Simulation summary

Measurements on NbS (P-6m2) find a volume of 15.55 Å³/atom (diffraction). Within DFT-PBEsol, hexagonal NbS in P6̄m2 is found to have a cell volume per atom of 15.2 Å^3/atom.
tetragonal Ba₅Ga in P4/mmm was studied in PET-OMat-S (machine-learned potential), where its cell volume per atom equals 53.5 Å^3/atom.
Within MACE-MPA-0 (machine-learned potential), rhombohedral Hf₅Ga₂C₃ in R3̄m (-0.8% biaxial strain in the (10-10) plane) is found to have a cell volume per atom of 15.4 Å^3/atom.
monoclinic Ti₃Te₂Se in C2/m was studied in BEEF-vdW, where its cell volume per atom equals 22.8 Å^3/atom.
hexagonal Pd₃Ge in P6₃/mmc was studied in DFT-HSE06, where its cell volume per atom equals 14.7 Å^3/atom.
Within DFT-r2SCAN, cubic MgPd₂Ag in Fm3̄m is found to have a cell volume per atom of 15.8 Å^3/atom.
cubic ErOH in F4̄3m was studied in DFT-r2SCAN, where its cell volume per atom equals 11.8 Å^3/atom.
In the lab, unstrained SiO2 (C2/c) shows a volume of 12.67 Å³/atom (298 K, diffraction). Within non-SCC DFTB (tight binding), moganite (SiO₂) in C2/c (-1.5% uniaxial strain along [100]) is found to have a cell volume per atom of 12.4 Å^3/atom.
Within rVV10, C12H4F4Cl2O2 in P-1 (at 1 GPa) is found to have a cell volume per atom of 11.5 Å^3/atom.
tetragonal Pt₂NiAl₃ in P4̄m2 (at 16 GPa) was studied in WC, where its cell volume per atom equals 15.2 Å^3/atom.
triclinic PN₂Br₅ in P1 was studied in r2SCAN+D4, where its cell volume per atom equals 31.7 Å^3/atom.
Within DFT-r2SCAN, rhombohedral TiVMo₂O₆ in R3 (+1% uniaxial strain along [0001]) is found to have a cell volume per atom of 10.5 Å^3/atom.
Experimentally, PdCu4 (P42/m) has a volume of 12.44 Å³/atom (diffraction). tetragonal PdCu₄ in P4₂/m was studied in MACE-MPA-0 (machine-learned potential), where its cell volume per atom equals 12.8 Å^3/atom.
Within MACE-MPA-0 (machine-learned potential), rhombohedral RbHg₄P₃ in R3̄m is found to have a cell volume per atom of 27.2 Å^3/atom.
Within r2SCAN+rVV10, PbAg2C2O6 in P-3 is found to have a cell volume per atom of 14.0 Å^3/atom.
rhombohedral Fe₂CoMn₃Ni₂ in R3m was studied in DFT-r2SCAN (remark: doubtful), where its cell volume per atom equals 12.5 Å^3/atom.
tetragonal Pd₃PtCu₄ in P4/mmm (P4/mmm order with 33% unlike pairs) was studied in MACE-MPA-0 (machine-learned potential), where its cell volume per atom equals 13.8 Å^3/atom.
Within DFT-r2SCAN, orthorhombic HfTiNb₂Si₄ in Pmmm is found to have a cell volume per atom of 15.8 Å^3/atom.
Within DFT-PBEsol, La4Bi3Te in P2/c is found to have a cell volume per atom of 34.6 Å^3/atom.
Within rMS-RPBEl, hexagonal VCoGe in P6₃mc is found to have a cell volume per atom of 12.8 Å^3/atom.
Within WC, tetragonal Pd₈Mn in I4/mmm is found to have a cell volume per atom of 14.5 Å^3/atom.
Within DFT-PBE, hexagonal Tb₃Cr₄Ni₉C₂ in P6/mmm is found to have a cell volume per atom of 13.6 Å^3/atom.
Within HSE06+D3(BJ), LuHBrI in P-3m1 is found to have a cell volume per atom of 22.2 Å^3/atom.
Within DFT-HSE06, NaBaAgHfS4 in P-42c is found to have a cell volume per atom of 26.0 Å^3/atom.